- SrRhZn in P4/nmm: PBEsol (remark: without LO-TO splitting) ω_max(Γ) 192 cm-1
- calcium thioaluminate (CaAl₂S₄) in Cccm, no. 66: r²SCAN (remark: without LO-TO splitting) ω_max(Γ) 525 cm-1
- Zr2CoSi2 in C2/m, -1% uniaxial strain along [100]: r²SCAN (remark: without LO-TO splitting) ω_max(Γ) 423 cm-1
- IrPbRbH₆ in P3m1, no. 156, keeping the KPbIrH₆ lattice: r²SCAN (remark: without LO-TO splitting) ω_max(Γ) 2090 cm-1
- tin carbide (SnC) in P3m1, no. 156, ε_biax = +1.6% in the (0001) plane: PBEsol (remark: without LO-TO splitting) ω_max(Γ) 639 cm-1
- Al₉Nb₂Ti in Fmmm, no. 69: r²SCAN (remark: without LO-TO splitting) ω_max(Γ) 385 cm-1
- Zn₃S₂Te in R3m, no. 160: PBEsol (remark: without LO-TO splitting) ω_max(Γ) 329 cm-1
- scheelite-type lutetium orthovanadate in I4₁/a, no. 88, ε_biax = +1.2% in the (110) plane: r²SCAN (remark: without LO-TO splitting) ω_max(Γ) 842 cm-1 [measured: unstrained LuVO4 (I41/a): highest zone-centre phonon 830 cm⁻¹ (Raman)]
- AgCuIn2Se4 in I-4, +1.5% shear strain between [001] and [100]: PET-OMAD-S (machine-learned potential) (remark: without LO-TO splitting) ω_max(Γ) 205 cm-1
- AgMgP in P4/nmm, no. 129: r²SCAN (remark: without LO-TO splitting) ω_max(Γ) 330 cm-1
- EuOH in R3̄m, no. 166, ε_biax = -4.5% in the (0001) plane: PBEsol (remark: without LO-TO splitting) ω_max(Γ) 969 cm-1
- FeV₅ in Cmmm, no. 65: r²SCAN (remark: without LO-TO splitting) ω_max(Γ) 319 cm-1
- HgZn₂CdSeTe₃ in Cm, no. 8, ε_biax = +1% in the (001) plane: PBEsol (remark: without LO-TO splitting) ω_max(Γ) 182 cm-1
- BiYO₂I₂ in P4mm, no. 99, ε_biax = +3% in the (001) plane: MACE-MPA-0+D3(BJ) (machine-learned potential) (remark: without LO-TO splitting) ω_max(Γ) 444 cm-1
- ZnSnF6 in R-3, +3% biaxial strain in the (0001) plane: PBEsol (remark: without LO-TO splitting) ω_max(Γ) 600 cm-1
- NiCu₃Ru₄P₄ in P4̄3m, no. 215, keeping the Ru₄NiPd₃P₄ lattice: HSE06 (remark: without LO-TO splitting) ω_max(Γ) 397 cm-1